Cs2CrCl5·4H2O (C2/c): theory against experiment

Volume. Calculations give 18.18 Å³/atom with r2SCAN+U. In the lab it is 18.03 Å³/atom (diffraction).